First-principles data

- MgO₄SnZn₂ (C2/m, #12): DFT (PBE) unit-cell parameter a 10.28 Å, lattice constant b 3.087 Å, lattice parameter c 6.227 Å, D_calc 5.711 g/cc, average nearest-neighbor distance ⟨d_NN⟩ 2.145 Å, cell angle beta (conventional cell) 96.29 deg
- ordered Ga₀.₅Al₀.₅As₀.₅Sb₀.₅ (Cm, #8): DFT (PBE) unit-cell parameter a 15.67 Å, lattice constant b 4.214 Å, lattice parameter c 7.311 Å, D_calc 4.555 g/cc, average nearest-neighbor distance ⟨d_NN⟩ 2.548 Å, cell angle beta (conventional cell) 117.6 deg
- ordered Sn₀.₅Ge₀.₂₅Si₀.₂₅ (P4̄m2, #115): r2SCAN meta-GGA unit-cell parameter a 4.296 Å, lattice parameter c 6.052 Å, D_calc 5.026 g/cc, average nearest-neighbor distance ⟨d_NN⟩ 2.620 Å, shortest center-to-vertex distance in the Si coordination polyhedron 2.613 Å, longest Si bond length in the first coordination shell 2.613 Å
- CHf₂In MAX phase, +3% equibiaxial strain in (0001): DFT (PBE) unit-cell parameter a 3.424 Å, lattice parameter c 14.66 Å, D_calc 10.79 g/cc, average nearest-neighbor distance ⟨d_NN⟩ 2.523 Å, shortest center-to-vertex distance in the C coordination polyhedron 2.308 Å, longest C bond length in the first coordination shell 2.308 Å; vs measured: unstrained CHf2In (P63/mmc): a = 3.31 Å (powder, X-ray diffraction), density = 11.57 g/cm³ (theoretical density from lattice parameters)
- ordered Mg₀.₂₅Cd₀.₂₅Zn₀.₅O (Pm, #6): DFT (PBE) unit-cell parameter a 5.402 Å, lattice constant b 3.360 Å, lattice parameter c 5.903 Å, D_calc 5.136 g/cc, average nearest-neighbor distance ⟨d_NN⟩ 2.012 Å, cell angle beta (conventional cell) 90.40 deg
- alpha-Al₂O₃, external pressure of 2 GPa: DFT (PBEsol) unit-cell parameter a 4.762 Å, lattice parameter c 12.98 Å, D_calc 3.986 g/cc, average nearest-neighbor distance ⟨d_NN⟩ 1.857 Å; vs measured: Al2O3 (α, R-3c) at ambient pressure: a = 4.76, c = 12.95 Å, density = 3.97 g/cm³ (theoretical density)
- Mo₂N₄TaW (P3m1, #156): DFT (PBEsol) unit-cell parameter a 2.850 Å, lattice parameter c 22.87 Å, D_calc 12.65 g/cc, average nearest-neighbor distance ⟨d_NN⟩ 2.172 Å, shortest center-to-vertex distance in the Mo coordination polyhedron 2.155 Å, longest Mo bond length in the first coordination shell 2.188 Å
- Cu₅Ir (R3̄m, #166), external pressure of 6 GPa: DFT (PBEsol) unit-cell parameter a 4.253 Å, lattice parameter c 14.37 Å, D_calc 11.29 g/cc, average nearest-neighbor distance ⟨d_NN⟩ 2.348 Å, shortest center-to-vertex distance in the Cu coordination polyhedron 2.309 Å, longest Cu bond length in the first coordination shell 2.523 Å
- GaAl4P5 (Cm): DFT (PBEsol) unit-cell parameter a 12.82 Å, lattice constant b 3.865 Å, lattice parameter c 9.465 Å, D_calc 2.707 g/cc, average nearest-neighbor distance ⟨d_NN⟩ 2.365 Å, cell angle beta (conventional cell) 119.5 deg
- MgO₃Zn₂ (Cmc2₁, #36), uniaxial [010] strain of +0.8%: DFT (PBE) unit-cell parameter a 3.287 Å, lattice constant b 17.18 Å, lattice parameter c 5.252 Å, D_calc 4.549 g/cc, average nearest-neighbor distance ⟨d_NN⟩ 1.995 Å, shortest center-to-vertex distance in the Mg coordination polyhedron 1.987 Å
- ordered Hg₀.₃₇₅Zn₀.₆₂₅S (P3m1, #156), +1% equibiaxial strain in (0001): DFT (PBE) unit-cell parameter a 4.017 Å, lattice parameter c 26.16 Å, D_calc 5.383 g/cc, average nearest-neighbor distance ⟨d_NN⟩ 2.400 Å, shortest center-to-vertex distance in the Hg coordination polyhedron 2.554 Å, longest Hg bond length in the first coordination shell 2.559 Å
- ordered ZnSe₀.₅Te₀.₅ (P3m1, #156), uniaxial [0001] strain of +3%: DFT (PBE) unit-cell parameter a 4.186 Å, lattice parameter c 7.123 Å, D_calc 5.183 g/cc, average nearest-neighbor distance ⟨d_NN⟩ 2.559 Å, shortest center-to-vertex distance in the Se coordination polyhedron 2.525 Å, longest Se bond length in the first coordination shell 2.552 Å